DFT results

[SevenNet-l3i5 (machine-learned potential)] tetragonal ZrGeO₄ [P4̄m2] (remark: without LO-TO splitting): top optical phonon = 702 cm-1; vs experimental value: ZrGeO4 (I41/a): highest zone-centre phonon = 802 cm⁻¹ (powder, Raman spectroscopy)
[LDA] orthorhombic PtSi: density of states within about 0.2 eV of the Fermi level = 0.244 states/eV per atom
[CHGNet 0.3.0 (machine-learned potential)] rhombohedral NaSbTe₂ [R3̄m], uniaxially strained by +1.2% along [0001] (remark: without LO-TO splitting): top optical phonon = 90 cm-1
[GGA-PBEsol] rhombohedral TiCrCo₂Sb₂ [R3m], uniaxially strained by +1.5% along [112̄0]: net moment = 0.3 μB/atom
[WC] GeSc₂Te₄, ultrathin sheet: ionization energy = 5.3 eV
[r²SCAN] orthorhombic GeSc₂S₂Te₂ [Imm2] (remark: doubtful: it relaxed to a cell whose proportions differ from the given one's by over 8%): volume = 25 Å³/atom
[RPBE] rhombohedral CsAsF₆ [R3̄]: mean electron mass = 1.33 m_e
[GGA-PBE] In₅GaTe₂Se₄, ultrathin sheet: mean electron mass = 0.17 m_e
[GGA-PBE] tetragonal AlMoCo₆ [P4/mmm]: net moment = 0.2 μB/atom
[r²SCAN] trigonal CrMoCN [P3m1]: density of states at the Fermi level = 0.552 states/eV per atom, mean Fermi velocity = 2.488 10⁵ m/s, spin polarisation near the Fermi level = 28.25 %, largest spin moment on one atom = 1.173 μB
[GGA-PBEsol] monoclinic ordered AlAs₀.₂₅Sb₀.₇₅ [Cm], (010) in-plane biaxial strain of +1.5%: volume = 28 Å³/atom
[GGA-PBEsol] hexagonal CuCo [P6̄m2], constrained to the RhCo lattice: net moment = 0.9 μB/atom
[revPBE] bcc Fe [Im3̄m]: volume = 12 Å³/atom; vs experimental value: volume = 11.78 Å³/atom (298 K, diffraction)
[GGA-PBE] D022 NbAl₃ [I4/mmm], at p = 3 GPa: calculated band gap = 0.0 eV; vs experimental value: NbAl3 (tI8 (Al3Ti type), I4/mmm) at ambient pressure: band gap = 0 eV (a metal, no gap)
[MACE-MPA-0 (machine-learned potential)] RuGeS4 [Cmmm], at 2.5 GPa: volume = 18 Å³/atom
[MACE-MPA-0+D3(BJ) (machine-learned potential)] trigonal HfSnSe₄ [P3̄m1], (0001) in-plane biaxial strain of -1.6%: energy relative to the unstrained cell = 5.198 meV/atom, mean in-plane stress, positive in tension = -2.134 GPa
[EAM (force field)] fcc Pt: volume = 15 Å³/atom; vs experimental value: volume = 15.08 Å³/atom (diffraction)
[PET-OMat-S (machine-learned potential)] rhombohedral ordered SnSe₀.₅Te₀.₅ [R3̄m], constrained to the Pb₂SeTe lattice: bulk modulus = 31 GPa
[WC] rock salt ZnO, (001) in-plane biaxial strain of -1.6%: mean electron mass = 0.19 m_e; vs experimental value: unstrained ZnO (P63mc): electron mass = 0.3 m_e
[rigid-ion Morse (force field)] rhombohedral ordered MgSn₀.₅Si₀.₅O₃ [R3], uniaxially strained by +3.6% along [0001], zero transverse strain: energy relative to the unstrained cell = 9.848 meV/atom, uniaxial stress, positive in tension = 8.174 GPa
[r²SCAN] orthorhombic AlGa₂P₃ [Imm2], at p = 8 GPa: bulk modulus = 122 GPa
[GW (G0W0@PBEsol)] orthorhombic ordered Ga₀.₇₅Al₀.₂₅P [Amm2], at p = 3 GPa: calculated smallest direct gap = 2.080 eV
[GGA-PBEsol] Na3BN2 [P21/c], -1.6% biaxial strain in the (100) plane: calculated smallest direct gap = 1.883 eV
[GGA-PBE] orthorhombic TlGaSeTe [Fmmm]: density = 6.627 g/cm³, mean distance to the nearest neighbour = 2.751 Å, lattice constant a = 6.741 Å, lattice constant b = 11.83 Å, lattice constant c = 12.08 Å, mean distance from the Tl site to its 10 nearest neighbours = 3.543 Å
[PET-OMAD-S (machine-learned potential)] rhombohedral ordered Sn₀.₂Si₀.₃Ge₀.₅ [R3m], uniaxially strained by -0.75% along [0001]: volume = 24 Å³/atom
[GGA-PBE] Sr2Hg4CdTl [R-3m]: bulk modulus = 30 GPa
[HSE06@PBE] hexagonal AlAs [P6₃mc], constrained to the AlP lattice: calculated smallest direct gap = 2.899 eV; vs experimental value: unstrained AlAs (zinc blende, F-43m): smallest direct gap = 2.9 eV (photoresponse of surface barrier contact)
[PBEsol+SOC] cubic In [Im3̄m]: volume = 26 Å³/atom; vs experimental value: In (I4/mmm): volume = 26.14 Å³/atom (diffraction)
[PBE+D3(BJ)] NaCl-type HgO: volume = 15 Å³/atom; vs experimental value: HgO (Imm2): volume = 16.13 Å³/atom (diffraction)
[WC] HfSiO4 [Cmmm]: hole mass (harmonic mean over directions) = 1.699 m_e
[GGA-PBEsol] orthorhombic K₂SnO₃ [Pnma], (100) in-plane biaxial strain of +3%: calculated smallest direct gap = 2.257 eV
[GGA-PBEsol] cubic MoFe₂Al [Fm3̄m]: bulk modulus = 245 GPa